Crystal	Symmetry	Functional	Remark	Result	observed
Al2Co3Si3O12	Ia-3d	r²SCAN+D4	-	heat of formation -2.56 eV per atom	-
skutterudite Os4CeP12	-	RPBE	-	bulk elastic modulus 168 GPa	bulk modulus = 150 GPa (filled skutterudite, LaFe4P12 type, x-ray diffraction)
C15 Co2Hf	-	optB86b-vdW	-	lattice constant a 6.816 Å	a = 6.896 Å (C15, 298 K)
La2Zr2O7	Fd-3m	rev-vdW-DF2	-	heat of formation -3.69 eV per atom	formation enthalpy = -4102 kJ/mol (powder, 298 K, high-temperature oxide melt drop solution calorimetry)
bcc tungsten	-	rev-vdW-DF2	-	longitudinal wave velocity vl 5.21 km s⁻¹; S-wave velocity VS 2.82 km s⁻¹; T_Debye 373 K	longitudinal speed of sound = 5410 m/s, transverse speed of sound = 2.89 km/s (ultrasonic), Debye temperature = 315 K (calorimetric, fit at T near theta/2)
zinc tungstate	P2/c	PBE0	the highest of several in any direction	Γ-point LO phonon wavenumber 928 cm-1	-
hexagonal vanadium disilicide	-	r²SCAN+D4	-	magnetic moment per atom 0.06 μB/atom	-
diamond cubic silicon	Fd-3m	OFR2	-	zone-center transverse-optic mode frequency ωTO 514 cm-1; Γ-point LO phonon wavenumber 514 cm-1	zone-centre TO phonon = 15.53 THz, or 518 cm⁻¹ (diamond), zone-centre LO phonon = 520 cm⁻¹ (diamond, degenerate with TO, Raman)
SnAg2BaS4	I222	B3LYP	-	lattice constant a 6.939 Å; cell parameter along the b axis 7.537 Å; cell length c 8.429 Å	a = 6.885, b = 7.122, c = 8.136 Å (single crystal, single-crystal X-ray diffraction, on the paper's own axes)
tungsten telluride	Pmn2_1	HSE06 hybrid DFT	without LO-TO splitting	maximum zone-center phonon frequency (no LO-TO splitting) 250 cm-1	-
KInSe2	C2/c	r²SCAN+D3	-	lattice constant a 11.453 Å; cell parameter along the b axis 11.441 Å; cell length c 15.578 Å; crystallographic angle β 100.78 deg	-
cobalt phosphorus trisulfide	C2/m	PBE+D3	-	calculated Eg 0.00 eV	-
Cd2EuP2	P-3m1	LAK	-	spin contribution to the Eu magnetic moment 6.88 μB	-
monoclinic arsenic(III) telluride	-	vdW-DF2	-	volume 34.8 Å³ per atom	volume = 28.35 Å³/atom (300 K, diffraction)
beta-iron monoboride	Pnma	PET-OMATPES (a learned potential that was trained on r²SCAN), at its own relaxed structure and not DFT's	-	heat of formation -0.24 eV per atom	formation enthalpy = -17 kcal/mol, or -0.369 eV/atom (298 K)
Fe2Ca3Si3O12 garnet	-	vdW-DF2	-	bulk elastic modulus 131 GPa	bulk modulus = 159 GPa (garnet, 300 K, natural sample, K' fixed at 4, high-pressure compression)